MgS (magnesium monosulfide) (P63mc) by LDA → calculated minimum direct band gap 3.350 eV
Hf4P2Se3SCl2, sheet by r²SCAN → calculated minimum direct band gap 0.475 eV
BiPb2TaO6 (Fm-3m) by LDA → calculated minimum direct band gap 0.898 eV
TaSbO5 (I4mm), at 5 GPa by PBEsol → calculated minimum direct band gap 2.063 eV
LiBS2 (lithium metathioborate) (P3m1), under uniaxial strain of +2% in the [0001] direction by LDA → calculated minimum direct band gap 1.360 eV
ordered Hf0.5Zr0.5O2 (P-4m2), under uniaxial strain of +1% in the [110] direction by HSE06@PBE → calculated minimum direct band gap 6.319 eV
ordered Ga0.5Al0.5N (P3m1), under biaxial strain of +2% in the (0001) plane, other dimensions fixed by GW (G0W0 from PBE) → calculated minimum direct band gap 3.611 eV
ordered Hf0.5Zr0.25Ti0.25O2 (P2), under uniaxial strain of +0.8% in the [001] direction by r²SCAN → calculated minimum direct band gap 3.479 eV
ordered Ge1.5Si1.5N4 (Pm), under uniaxial strain of -0.5% in the [001] direction by HSE06@PBE → calculated minimum direct band gap 4.766 eV
Ba3SrNb2O9 (P-3m1), (0001)-plane biaxial strain: +1.5% by PBE → calculated minimum direct band gap 2.857 eV
MgSn3O4 (P4mm), at 1.5 GPa by rev-vdW-DF2 → calculated minimum direct band gap 1.874 eV
ordered ZnSe0.25Te0.75 (I-42m) by HSE06@PBE → calculated minimum direct band gap 2.011 eV
La2ScAlO6 (Fm-3m) by B3LYP → calculated minimum direct band gap 5.056 eV
Al3AsSb2 (P3m1), under biaxial strain of +3% in the (11-20) plane, other dimensions fixed by PBE0 → calculated minimum direct band gap 1.310 eV
GaSe (gallium monoselenide), atomically thin sheet, biaxial strain ε∥ = +1% by PBEsol → calculated minimum direct band gap 1.994 eV
4H-carborundum, at 4 GPa by PBE → calculated minimum direct band gap 3.349 eV [observed: SiC (cubic, F-43m) at ambient pressure: smallest direct gap 6.0 eV (300 K)]
ordered GeS0.25Se0.5Te0.25 (Pm), under uniaxial strain of +1% in the [010] direction by GLLB-SC → calculated minimum direct band gap 1.167 eV
Sr2PbHfO6 (P4/mmm) by PBEsol (remark: doubtful) → calculated minimum direct band gap 1.295 eV
TiO2 (titanium(IV) oxide) (Fd-3m) by HSEsol → calculated minimum direct band gap 4.824 eV [observed: TiO2 (anatase, I41/amd): smallest direct gap 3.5 eV]
BeSiCSe, atomically thin sheet by HSE06 → calculated minimum direct band gap 2.715 eV
Hg2ZnS3 (C2), on the lattice of Hg2ZnSe3 by HSE06@PBE → calculated minimum direct band gap 2.201 eV
Ge2SSe, sheet by HSE06@PBE → calculated minimum direct band gap 1.599 eV
ordered CsSn0.5Ge0.5Br3 (P4/m) by WC → calculated minimum direct band gap 0.360 eV [observed: CsSn0.5Ge0.5Br3 (alloy, Pm-3m): band gap 1.9 eV (diffuse reflectance)]
alpha-quartz SiO2 (P3221), +2% uniaxial strain along [0001], other dimensions held by PBEsol → calculated minimum direct band gap 5.939 eV [observed: unstrained SiO2 (P42/mnm): optical gap 8.75 eV (single crystal, 290 K, optical absorption threshold)]
PbZnSe2 (P-6m2) by rev-vdW-DF2 → calculated minimum direct band gap 0.307 eV
Zn3SSeTe (P3m1), (0001)-plane biaxial strain: +1.5% by GW (G0W0 from PBE) → calculated minimum direct band gap 0.884 eV
Al4P3As (Amm2) by r2SCAN+D4 → calculated minimum direct band gap 1.777 eV
ScBi2AlO6 (R3), (0001)-plane biaxial strain: +1% by PBE → calculated minimum direct band gap 3.063 eV
LaAs (lanthanum monoarsenide) (P63/mmc), starting prototype: wurtzite by HSE06 (remark: doubtful: the step to a band edge, which was taken from another method's bands, may not hold here) → calculated minimum direct band gap 0.795 eV
ScAlPAs (Pmn21), on the lattice of InAlPAs by B3LYP → calculated minimum direct band gap 2.927 eV
ZrSSe, atomically thin sheet, at the lattice parameters of SnSSe by r²SCAN → calculated minimum direct band gap 1.196 eV
PbMgSe2 (P3m1) by GLLB-SC → calculated minimum direct band gap 2.646 eV